A-type yttrium(III) oxide (space group P-3m1), -1.2% uniaxial deformation along [1-100] / DFT-HSE06 / computed smallest valence-to-conduction band gap at the same k-point: 6.080 eV / harmonic mean of the directional hole effective masses: 0.894 mₑ / E_strained − E_unstrained: 0.542 meV/atom / applied uniaxial stress (σ > 0 for tension): -1.048 GPa; vs lab value: unstrained Y2O3 (Ia-3): band gap 5.6 eV (approximate)
GaAlS2Se (space group Cmc21), (010) plane strained biaxially by -0.8% / r2SCAN+D3(BJ) / computed smallest valence-to-conduction band gap at the same k-point: 2.839 eV
Ag2SrSeTe (space group P3m1), +3% (10-10) biaxial strain, out-of-plane dimension fixed / DFT-r2SCAN / computed smallest valence-to-conduction band gap at the same k-point: 0.683 eV
NiPdCs2H6 (space group P-3m1) / TPSS / computed smallest valence-to-conduction band gap at the same k-point: 0.398 eV
Ti3SnPb2O9 (space group P4/mmm), at 4 GPa / DFT-PBEsol / computed smallest valence-to-conduction band gap at the same k-point: 1.228 eV
N (space group C2/m), at 2 GPa / HSE06+D3 / computed smallest valence-to-conduction band gap at the same k-point: 9.425 eV; vs lab value: N2 (Pa-3): optical gap 8.5 eV (film, 6 K, VUV absorption)
AgCNS (space group C2/c), (100) plane strained biaxially by -1% / LAK / computed smallest valence-to-conduction band gap at the same k-point: 3.186 eV
Ge2N2O (space group Cmc21), -0.75% uniaxial strain along [100] / mBJ / computed smallest valence-to-conduction band gap at the same k-point: 4.844 eV
InAl2Cu4BS8 (space group C2), (001) plane strained biaxially by +1% / DD-r2SCANH / computed smallest valence-to-conduction band gap at the same k-point: 2.692 eV
Mg6Cd2S5Te3 (space group P3m1) / DFT-HSE06 / computed smallest valence-to-conduction band gap at the same k-point: 1.374 eV
ScInSnTe4, two-dimensional structure / TASK / computed smallest valence-to-conduction band gap at the same k-point: 1.186 eV
CBrN (space group R3m) / r2SCANh / computed smallest valence-to-conduction band gap at the same k-point: 6.721 eV